Simulation summary

Formula  Symmetry  Case  lab value  Functional  Result
C₃Lu₂N₆  R3̄c, no. 167  -  volume = 15.13 Å³/atom (293 K, diffraction)  r²SCAN  volume 15.2 A^3/atom
In₃Ir  Pnma, no. 62  at 600 K  -  r²SCAN  wavenumber below which vibrational modes carry 50% of the heat current 36 1/cm; wavenumber below which vibrational modes carry 90% of the heat current 96 1/cm